Simulation summary

At the DFT (r2SCAN) level, ordered Sc₀.₂Al₀.₈N (space group I-4m2, no. 119) shows a softest optical mode frequency at q = 0 (negative if unstable) of 153.2 1/cm, a mean phonon thermal conductivity κ_ph at a temperature of 300 K of 103.6 W m-1 K-1, a basal-plane (⊥ c) lattice thermal conductivity at T = 300 K of 133.2 W m-1 K-1 and an average lattice thermal conductivity of the isotopically pure crystal at 300 K of 103.7 W m-1 K-1. At the DFT (LDA) level, WRu₃C₄ (space group R3m, no. 160) (remark: doubtful: it relaxed to a cell whose proportions differ from the given one's by over 8%) shows an E_f of 0.52 eV atom⁻¹. At the DFT (PBEsol) level, SrPb₅Si₂Cl₄ (space group C2/m, no. 12) (remark: doubtful: it relaxed to a cell whose proportions differ from the given one's by over 8%) shows a DOS near E_F (about ±0.4 eV) of 0.222 states/eV per atom, a max. Γ phonon freq. (computed cell) of 309.2 1/cm and a formation energy referenced to the Immm phases of Sr₃SiCl₂ and Pb₃SiCl₂ of -69.82 meV/atom. At the HISS+SOC level, Be2HgZnTe4 (space group P3m1) (remark: without LO-TO splitting) shows a maximum zone-center phonon frequency (no LO-TO splitting) of 495 1/cm. According to DFT (PBEsol), ordered MgInBr₀.₅Cl₂.₅ (space group I4/mmm, no. 139) has a ⟨ε_∞⟩ of 4.295, a directionally averaged long-wavelength refractive index of 2.072 and a birefringence Δn (n_e − n_o) of -0.045. At the rVV10 level, ScBr₂Cl (space group P1, no. 1) shows a bulk modulus K of 17 GPa. According to rSCAN, Al3Zr (space group P4/mmm) has an E_f of -0.16 eV atom⁻¹. In the lab, Al3Zr (D023 tetragonal (tI16), I4/mmm) shows a formation enthalpy of -206.4 kJ/mol (298 K, solution calorimetry in liquid Al). According to hybrid DFT (HSE06), alpha-tin(II) sulfide (space group Pnma, no. 62) has a theoretical energy band gap of 1.35 eV. In the lab, it shows a band gap of 1.07 eV. According to PET-MAD-S 1.6 (machine-learned potential), ScRhAu₂ (space group P4/mmm, no. 123) (uniaxially strained by -3% along [110]) has a volume per atom of 16.5 Å³/atom. According to DFT (r2SCAN), Cu₃O (space group P6₃22, no. 182) (with the lattice vectors of Cu₃N) has a softest optical mode frequency at q = 0 (negative if unstable) of 71.95 1/cm. According to PET-MAD-S 1.6 (machine-learned potential), InZrAg (space group P6₃/mmc, no. 194) has an E_f of -0.26 eV atom⁻¹. At the vdW-DF2 level, BaZnCd3 (space group I4mm) shows a DOS near E_F (about ±0.2 eV) of 0.654 states/eV per atom. According to TASK, Sr2AuP (space group R3m) has a theoretical energy band gap of 1.17 eV. According to B1WC, antiperovskite potassium auride oxide has a theoretical E_g (direct) of 1.630 eV. At the PET-OMat-S (machine-learned potential) level, TiNi₂Al (space group P4/mmm, no. 123) shows a volume per atom of 12.9 Å³/atom. According to DFT (LDA), galena (PbS) (space group Fm-3m) (-1.5% uniaxial strain along [110]) has a volume per atom of 24.9 Å³/atom. In the lab, unstrained PbS (Fm-3m) shows a volume of 26.15 Å³/atom (diffraction). At the hybrid DFT (HSE06) level, L12 CoPt₃ (+3.6% shear, axes [110] and [001]) shows a softest optical mode frequency at q = 0 (negative if unstable) of 109.6 1/cm. According to hybrid DFT (HSE06), NbVMo₂ (space group Imm2, no. 44) has an E_f of -0.11 eV atom⁻¹. At the DFT (PBEsol) level, BeCN₂ (space group I-4m2, no. 119) shows a softest optical mode frequency at q = 0 (negative if unstable) of 358.8 1/cm, a ⟨ε_∞⟩ of 3.731, a directionally averaged long-wavelength refractive index of 1.931 and a birefringence Δn (n_e − n_o) of 0.709. At the r2SCAN+D3(BJ) level, Ba2InO3Br (space group P4/nmm) shows a volume per atom of 19.9 Å³/atom. According to PBEsol+DMFT, Hf₂MoAu (space group P4/mmm, no. 123) has a max. long-lived d moment (PM state) of 0.066 μ_B, a largest instantaneous d-electron local moment of 1.682 μ_B and a mass enhancement factor of 1.038. At the DFT (LDA) level, ordered In₀.₂₅Ga₀.₅Al₀.₂₅Sb (space group Amm2, no. 38) (remark: doubtful: the gap is so narrow that the bands may be crossed or inverted) shows a theoretical E_g (direct) of 0.124 eV. At the DFT (PBEsol) level, CdHgZn₄S₄Se₂ (space group Cm, no. 8) (remark: doubtful) shows a directionally averaged hole effective mass (harmonic mean) of 0.262 m₀. According to r2SCAN+D3(BJ), Mg2PN3 (space group Cmc21) (+1% uniaxial strain along [001]) has a softest optical mode frequency at q = 0 (negative if unstable) of 239.4 1/cm, a ⟨ε_∞⟩ of 3.959 and a directionally averaged long-wavelength refractive index of 1.990.